We ran HSE06 on a (001) surface slab of BaCuSe2 (about 9 Å thick (on the ordered crystal's own axes)) and found that its calculated bandgap is 0.00 eV.
When the (110) facet of Ir4Al (I4/m) (8.5 Å film) is calculated with HSE06, the calculated bandgap is 0.00 eV.
Experiment gives CoBr2 (P-3m1) a band gap of 3.0 eV (film, 1 layer, scanning tunnelling spectroscopy). We ran r2SCAN on a freestanding sheet of cobaltous bromide (P-3m1) (4 layers) and found that its calculated bandgap is 1.48 eV.
We ran PBEsol on the (110) surface of Ir4CuAl5 (P4/mmm) (8.4 Å film) and found that its calculated bandgap is 0.00 eV.
We ran SOGGA on HfTi5Si4 (P4/m) and found that its calculated bandgap is 0.00 eV.
We ran PBEsol+DMFT on the (11-20) surface of FeIr2Pd (R3m) (4.0 Å film) and found that its calculated bandgap is 0.00 eV.
We ran LDA on thortveitite-type scandium digermanate and found that its calculated bandgap is 4.38 eV.
We ran HSE06 on In2AlGaP2As2 (P2) and found that its calculated bandgap is 1.61 eV.
When the (110) facet of MoRh2Zn (P4/mmm) (3.9 Å film) is calculated with PBEsol, the calculated bandgap is 0.00 eV.
As measured, bulk Rb2TeCl6 (Fm-3m) has an optical gap of 2.38 eV (300 K, diffuse reflectance). When the (101) surface of Rb2TeCl6 (I4/m) (17.7 Å film) is calculated with LDA, the calculated bandgap is 2.64 eV.
When the (110) facet of ZrTiCoPd (P4mm) (4.2 Å film) is calculated with HISS, the calculated bandgap is 0.00 eV.
We ran PBE0 on Pb3Zr2SnO9 (Cm) and found that its calculated bandgap is 4.91 eV.